First-principles data

Task: estimate the HSE06 result for GaZr2 (space group #140).
Answer: atomic volume 20.3 A^3/atom
Experiment gives it a volume of 20.39 Å³/atom (diffraction).

Task: estimate the PBEsol result for AlB2-type Zn2Sc (-1% isotropic strain within the (0001) plane).
Answer: atomic volume 16.4 A^3/atom